| Compound | Space group | Case | Theory | Result | lab value |
|---|---|---|---|---|---|
| Na3AsS4 | No. 217 | - | GGA-PBEsol | theoretical lowest direct band-gap energy E_dir 1.355 eV | - |
| ZrSnN2Cl2 | - | sheet, +1% biaxial strain in its plane | CHGNet 0.3.0 (machine-learned potential) | elastic strain energy 1.398 meV/atom; average in-plane stress (tensile positive) 1.210 N/m | - |
| WNbTe4 | - | ultrathin sheet | BLYP | E_vac − E_F 4.67 eV | - |
| NaMgSb | No. 129 | - | PBEsol+D3(BJ)-ATM | polycrystalline shear modulus in the Voigt-Reuss-Hill approximation 17.98 GPa; polycrystalline Young's modulus (Hill) 45.54 GPa; elastic stiffness coefficient c11 72.35 GPa; elastic stiffness coefficient c12 8.21 GPa; elastic stiffness coefficient c13 17.58 GPa | - |
| Cd4PTe2Br | Pmm2 | - | GGA-PBE | volume per atom 34.0 Å³ per atom | - |
| α-AgF2 | No. 61 | ε_[100] = -1%, uniaxial | DFT-LDA | volume per atom 13.0 Å³ per atom | unstrained AgF2 (Pbca): volume 13.80 Å³/atom (diffraction) |
| cubic perovskite BaZrO3 | - | - | GGA-PBE | lowest q = 0 optical phonon frequency ν_opt (minus sign if imaginary) 98.99 cm-1; mean clamped-ion dielectric constant 4.877 | electronic permittivity 4 |
| ordered Ge0.5Sn0.5O | No. 129 | - | rev-vdW-DF2 | volume per atom 16.1 Å³ per atom | - |
| Ru2Pt | No. 194 | - | GGA-PBEsol | formation enthalpy 0.02 eV atom⁻¹ | - |
| LiPdSn2 | No. 225 | - | GGA-PBEsol | mean density of states in a window of roughly ±0.2 eV centred on E_F 0.456 states/eV per atom; Fermi-surface average of v_F 7.766 10⁵ m/s; polycrystalline shear modulus in the Voigt-Reuss-Hill approximation 14.10 GPa; polycrystalline Young's modulus (Hill) 39.99 GPa; elastic stiffness coefficient c11 96.45 GPa; elastic stiffness coefficient c12 74.27 GPa | - |
| CrFePtPd | Pmm2 | +1.12% shear strain between [001] and [010] | r²SCAN | net spin moment 0.00 Bohr magnetons per atom | - |
| RbFeAs3O9 | P-6c2 | - | PBE+U | lattice constant a 7.191 angstrom; lattice constant c 10.43 angstrom | - |